Calculated properties

## Tb<sub>2</sub>MgCu<sub>6</sub>Al<sub>9</sub> [P6/mmm]
DFT-PBEsol results
volume: 15.9 Å³ per atom

## Sc<sub>4</sub>MgO [C2/c]
DFT (r2SCAN) results
volume: 19.9 Å³ per atom

## Zr<sub>2</sub>Mo [P-3m1]
r2SCAN+D4 results
volume: 19.8 Å³ per atom

## Ti<sub>5</sub>Be<sub>2</sub>B<sub>8</sub> [Cmmm]
DFT (r2SCAN) results
volume: 9.0 Å³ per atom

## Cu2GaAlO4 [P-3m1]
DFT (r2SCAN) results
volume: 10.4 Å³ per atom

## Sr<sub>6</sub>Ca<sub>2</sub>YO<sub>9</sub> [P-3m1]
r2SCAN+rVV10 results
volume: 15.8 Å³ per atom

## HfAs2S2 [P-3m1]
r2SCAN+rVV10 results
volume: 23.6 Å³ per atom

## SrPbTiSnS<sub>6</sub> [P2<sub>1</sub>/m]
DFT (r2SCAN) results
volume: 22.5 Å³ per atom

## Zr<sub>8</sub>Tc [R32]
DFT (r2SCAN) results
volume: 22.1 Å³ per atom

## Y<sub>2</sub>Sc<sub>3</sub>Se<sub>5</sub> [R-3m]
DFT (r2SCAN) results
volume: 21.8 Å³ per atom

## NiCd [P4/mmm]
DFT (r2SCAN) results
volume: 14.7 Å³ per atom
observed: NiCd (Fd-3m): volume 15.39 Å³/atom (diffraction)

## Ba2AuAs [Fm-3m]
r2SCAN+rVV10 results
volume: 31.0 Å³ per atom